Simulation summary

We ran r²SCAN on the (101) surface of CePdPtGe2 (space group P4/nmm) and found that its surface energy σ is 1.25 J m-2.

We ran GGA-PBEsol on cubic Nb₆PdPt (space group Pm3̄, #200) and found that its shear modulus μ is 85 GPa and its tensile modulus is 226 GPa.

When monoclinic Pb₃TiO₅ (space group P2₁, #4) is calculated with HSE, the calculated band gap is 3.51 eV.

We ran HSE06+D3 on defect chalcopyrite cadmium gallium telluride (space group I4̄, #82) and found that its calculated band gap is 1.84 eV.

We ran r²SCAN+U on Na3MoO4 (space group Pmn21) and found that its shear modulus μ is 14 GPa and its tensile modulus is 37 GPa.

We ran r²SCAN on hexagonal Fe₃Sn and found that its mass density is 8.39 g/cm^3, its E_compound − E_competing phases is 64 meV atom⁻¹, its cohesive energy (E_coh) is 4.25 eV per atom and its electronic density of states at the Fermi level N(E_F) is 0.56 per eV per atom.

We ran r²SCAN on the (111) face of tetragonal FePt₆Zn (space group P4/mmm, #123) and found that its surface energy σ is 1.93 J m-2.

We ran r²SCAN+rVV10 on BaHgS2 (space group Pmc21) and found that its cell volume per atom is 27.8 Å³ per atom. When it is measured, the volume is 27.86 Å³/atom (296 K, diffraction).

We ran r²SCAN on the (131) face of orthorhombic CaTi₂O₄ (space group Cmcm, #63) and found that its surface energy σ is 1.19 J m-2.

When monoclinic BaSrSiS₄ (space group P2₁/m, #11) is calculated with r²SCAN+rVV10, the cell volume per atom is 25.4 Å³ per atom.

When spinel nickel germanate is calculated with spin-polarised G0W0 from HSE06, the energy of the lowest unoccupied d state relative to the CBM (G0W0 on HSE06) is 0.90 eV.

We ran r²SCAN+U on TaMoO5 (space group C2/c) and found that its bulk modulus B is 206 GPa.

We ran r²SCAN on monoclinic CaGe₄O₉ (space group C2, #5) and found that its bulk modulus B is 127 GPa.

We ran HSE on orthorhombic lead hexafluorozirconate (space group Cmme, #67) and found that its calculated band gap is 6.57 eV.

When the (100) face of cubic NaWO₃ (space group Pm3̄m, #221) is calculated with r²SCAN, the surface energy σ is 1.21 J m-2.

When RuB (space group F-43m) is calculated with the RPA on formation and cohesion (on r²SCAN's orbitals), the ACFDT-RPA formation energy is 0.64 eV per atom and the cohesive energy in the random-phase approximation is 5.45 eV per atom.